According to r2SCAN+D3(BJ)-ATM, Rh2MgCaN2 (space group P4/mmm) (remark: doubtful: the cell and its end members may not have kept one structure) has a mixing energy relative to CaRhN and MgRhN in the P4/mmm structure of 92.67 meV/atom.
At the r2SCAN+rVV10 level, AlNi2 (space group Cmc21) shows a DOS within ~0.2 eV of EF of 0.715 states/eV per atom.
At the HSEsol level, Ga2MgSc3 (space group P4/mmm) (at the lattice parameters of Sc3ZnGa2) shows a DOS within ~0.2 eV of EF of 0.386 states/eV per atom.
Measurements on ZnCd2Se3 (alloy, P63mc) find a band gap of 1.99 eV (295 K, photoluminescence). At the MS2 level, ZnCd2Se3 (space group I-4m2) shows a calculated electronic band gap of 1.03 eV.